Calculated properties

r²SCAN run on YHfCoAs2 (space group P63mc), neutral As on the Hf site (AsHf), supercell size: 30 atoms finished: average outward displacement of the defect's nearest neighbors = 0.013 Å, largest atomic shift in the host crystal = 0.111 Å
r2SCAN+SOC run on HfTi7N8 (space group Cmmm), neutral Ti vacancy (VTi) (site 3 of 4), supercell size: 32 atoms finished: density of electronic states g(E) within roughly 0.4 eV on either side of the Fermi level = 0.360 states/eV per atom
HSE run on TiTaMoAl (space group P4mm), (110) surface, 9.2 Å thick (remark: doubtful: it includes the strain energy of another functional's geometry) finished: surface energy σ = 2.45 J m⁻²
HSE run on SnSi7Ge8 (space group P3m1), neutral O interstitial, 32-atom cell finished: calculated largest gap near EF = 0.771 eV, calculated E_gap (HOMO-LUMO) = 0.771 eV
HISS run on Mn3Fe4 (space group C2/m), (110) surface, 7.6 Å film (remark: doubtful: the result may owe much to the strain of another method's geometry) finished: density of electronic states g(E) within roughly 0.2 eV on either side of the Fermi level = 0.224 states/eV per atom, spin polarisation in the vicinity of the Fermi level = 2.91 %
r²SCAN run on BaNiO3 (space group P63mc), (11-20) surface, 11.2 Å film finished: ionization potential (IP) = 5.02 eV
GGA-PBEsol run on BaMgAuAg (space group R3m), (11-20) surface, 9.5 Å thick finished: work function φ = 3.25 eV
HSE run on TlNbOF4 (space group C2), (100) surface, 13.9 Å film finished: calculated VBM–CBM gap = 4.81 eV
r2SCAN+D3(BJ)-ATM+SOC run on Sb2AsS2 (space group C2/m), Ga-for-Sb substitution (GaSb) (3-fold site), 1/12 substitution (remark: doubtful: it includes the strain energy of another functional's geometry) finished: energy of substitution = 0.11 eV
vdW-DF2 run on MgPb4S2Se3 (space group R3m), (11-20) surface, 6.2 Å thick (remark: doubtful: it includes the strain energy of another functional's geometry) finished: surface energy σ = 0.53 J m⁻²
GGA-PBEsol run on CaFeNiSi2 (space group I-4m2) finished: calculated VBM–CBM gap = 0.00 eV
GGA-PBEsol run on Ag2CuSn (space group P4/mmm), neutral Cu on the Sn site (CuSn), 32-atom supercell, referenced to the pure elements (remark: doubtful) finished: formation enthalpy = 0.37 eV
HSE run on Ca3CoIn3Sn2 (space group P-62m), Cd-for-Sn substitution (CdSn), 1/6 substitution finished: energy of substitution = 0.48 eV
GGA-PBEsol run on In3AlAs2Sb2 (space group R3m), Mg-for-In substitution (MgIn) (next to 4 Sb), dopant: Mg, 16.7% finished: calculated E_gap (HOMO-LUMO) = 0.000 eV
PET-OMat-S (machine-learned potential) run on Ga2Al2N3P (space group R3m), (11-20) surface, 4.9 Å thick finished: surface energy σ = 1.16 J m⁻²
HSEsol run on Pb3SnO6 (space group R-3), (11-20) surface, 11.9 Å thick finished: conduction band minimum below the vacuum level = 3.91 eV
DD-RSH-CAM run on β-GaSe finished: calculated largest gap near EF = 2.199 eV, calculated E_gap (HOMO-LUMO) = 2.199 eV [expt.: band gap = 2.0 eV]
r²SCAN run on Y2Hf2N3 (space group C2/m) finished: atomic volume = 15.1 Å³ per atom
r²SCAN run on Fe4Pd4Ni5 (space group I4/m) finished: calculated VBM–CBM gap = 0.00 eV
r²SCAN run on MgLaAu4Zn2 (space group R-3m) finished: unit-cell parameter a = 4.481 Å, lattice parameter c = 26.95 Å
r2SCAN+D3(BJ)+SOC run on MgZnTe2 (space group Pna21), (100) surface, 11.4 Å thick finished: conduction band minimum below the vacuum level = 3.14 eV
GGA-PBEsol run on NaAgGa2S4 (space group I-4), neutral Ga vacancy (VGa) (site 2 of 2), supercell size: 32 atoms (remark: doubtful: the moment doesn't fit the electron count, so bands are partly filled on this k-mesh) finished: net spin magnetisation per cell = 1.828 Bohr magnetons, maximum local spin moment = 0.130 Bohr magnetons
r²SCAN run on Nb5SiAs2 (space group I4/mcm) finished: atomic volume = 16.3 Å³ per atom
BLYP run on Sr2NiGe (space group R3m), Si substituting for Ge, 1 in 7 (remark: doubtful: it includes the strain energy of another functional's geometry) finished: energy of substitution = 0.04 eV
GGA-PBEsol run on Pd2CuAl3 (space group P-3m1) finished: unit-cell parameter a = 4.262 Å, lattice parameter c = 5.231 Å
HSEsol run on Nb3WMo2 (space group Cmmm), (100) surface, 6.8 Å thick (remark: doubtful: it includes the strain energy of another functional's geometry) finished: surface energy σ = 3.27 J m⁻²
HISS run on Al2O3 (space group Pbcn), Se substituting for Al, 1 in 16 finished: calculated largest gap near EF = 2.925 eV, calculated E_gap (HOMO-LUMO) = 2.925 eV, net spin magnetisation per cell = 1 Bohr magnetons, maximum local spin moment = 0.310 Bohr magnetons [expt.: undoped Al2O3 (phase not stated): band gap = 8.85 eV (perpendicular orientation)]
HSE run on HfTe5 (space group Cmcm), Na-for-Hf substitution (NaHf), 1/6 substitution finished: calculated E_gap (HOMO-LUMO) = 0.000 eV
PET-OMat-S (machine-learned potential) run on MgAu2ZnAl (space group P3m1) finished: c44 = 16.63 GPa, Voigt-Reuss-Hill Poisson ratio ν_VRH = 0.352, longitudinal sound velocity vl (polycrystalline) = 3.669 km s⁻¹, transverse wave speed cT in a polycrystalline solid = 1.751 km s⁻¹, Debye temperature from elastic wave velocities = 221.2 K
MS0 run on Fe7Ga (space group I4/mmm), neutral Ga vacancy (VGa), supercell of 32 atoms, under gallium-rich conditions (remark: doubtful: it includes the strain energy of another functional's geometry) finished: formation enthalpy = 3.36 eV
r²SCAN run on Ca2Au3InGa4 (space group P-4m2), Tl-for-In substitution (TlIn), 1/4 substitution finished: density of electronic states g(E) within roughly 0.4 eV on either side of the Fermi level = 0.362 states/eV per atom
r²SCAN run on LaPdSi (space group Fdd2) finished: density of electronic states g(E) within roughly 0.4 eV on either side of the Fermi level = 0.597 states/eV per atom